Calculated properties

PBEsol gives Zn2Si2As3P [C2] (remark: doubtful) an orientationally averaged electronic relative permittivity εr,∞ of 12.38 and an orientationally averaged refractive index in the long-wavelength limit of 3.518. r²SCAN predicts that PF5 [P63/mmc] has a theoretical band gap Eg of 8.61 eV. r2SCAN+D3(BJ) gives Mg2Hg3Zn3Se8 [P3m1] (remark: doubtful: it includes the strain energy of another functional's geometry) a heat of formation of -0.73 eV/atom. PBEsol gives HNZr [F-43m] a Hill-averaged Poisson ratio of 0.283, a speed of sound (longitudinal, polycrystalline) of 7.723 km s⁻¹, a speed of sound (shear waves, polycrystal) of 4.250 km s⁻¹ and a Debye temperature derived from elastic moduli of 648.8 K. r2SCAN0+SOC predicts that Cd4HgSeTe4 [I-4] (+1.2% strain applied along the [110] axis) has a volume of 33.4 Å³/atom. PBEsol predicts that AuBa2O6Sc [Fm-3m] (remark: without LO-TO splitting) has an ω_max(Γ) of 718 1/cm. HISS predicts that Ti4ZnInO2 [P-6m2] (+1.2% biaxial strain in the (10-10) plane) has a N(E) within ~0.2 eV of EF of 0.455 states/eV per atom, an energy difference ΔE with respect to the unstrained lattice of 4.054 meV atom⁻¹ and a mean in-plane stress σ∥ (positive = tensile) of 3.883 GPa. PBEsol predicts that AgGa2SnSr [Imm2] has a volume of 22.8 Å³/atom. RS-DDH gives RbS2Y [P-3m1] a theoretical band gap Eg of 3.85 eV. In experiments on RbS2Y (R-3m), the band gap is 4.04 eV (doped, band edge in photoluminescence excitation). r²SCAN gives BiIn3O16Ta4 [P1] a static dielectric constant ε0 of 26.6. PBEsol predicts that Ge2PdRu [P4/mmm] has a B0 of 183 GPa. LDA predicts that zirconium monogermanide (ZrGe) [P63/mmc] has a N(E) within ~0.2 eV of EF of 0.157 states/eV per atom and a Fermi velocity averaged over the Fermi surface of 5.276 10⁵ m/s. LDA predicts that rhombohedral BiAlO3 [R3c] has a theoretical band gap Eg of 2.86 eV. GFN1-xTB (tight binding) predicts that AsB3N2 [P3m1] (remark: without LO-TO splitting) has an ω_max(Γ) of 1020 1/cm. optPBE-vdW predicts that Be5Hf [P6/mmm] has a heat of formation of -0.22 eV/atom. optB88-vdW gives MgZn2O3 [Cmc21] a theoretical band gap Eg of 1.53 eV. When MgZn2O3 (alloy, P63mc) is measured, the band gap is 3.99 eV (film, optical transmission). r²SCAN predicts that ordered Sn0.5Ge0.25Si0.25 [Fmm2] ((100) biaxial strain, ε = -1%) has an a of 4.271 Å, a unit cell dimension b of 10.92 Å, a c of 9.959 Å, a density of 4.836 g/cm^3, an avg. NN distance rNN of 2.539 Å and a shortest Si–neighbor distance in the first coordination shell of 2.471 Å. r²SCAN predicts that RbTlTe [R3m] has a density of 5.256 g/cm^3, an avg. NN distance rNN of 3.342 Å, an a of 4.973 Å, a c of 18.48 Å and a mean distance between the tellurium site and the 6 closest atoms of 3.407 Å. PBEsol predicts that Au3Cu3Hf3TiZr2 [Cmm2] (remark: doubtful: it relaxed to a cell whose proportions differ from the given one's by over 8%) has a speed of sound (longitudinal, polycrystalline) of 4.298 km s⁻¹, a speed of sound (shear waves, polycrystal) of 2.247 km s⁻¹ and a Debye temperature derived from elastic moduli of 288.8 K. HSE06 predicts that Au2HgSiTe4 [I-42m] has a volume of 30.8 Å³/atom. rVV10 predicts that BaGaH5 [P21] (remark: doubtful: it includes the strain energy of another functional's geometry) has a heat of formation of -0.31 eV/atom. DD-RSH-CAM predicts that RbCdSbBr5Cl [P1] has a theoretical band gap Eg of 4.99 eV. GFN1-xTB (tight binding) gives MoS4Ti [R3m] (remark: doubtful: it relaxed to a cell whose proportions differ from the given one's by over 8%) a volume of 17.5 Å³/atom. HSE06 gives Co2FeGa [Fm-3m] (+1.5% strain along the [111] axis, no transverse cell relaxation) a net magnetic moment μ of 1.57 Bohr magnetons per atom. As measured, unstrained Co2FeGa (Fm-3m) has a saturation moment per atom of 1.292 μB.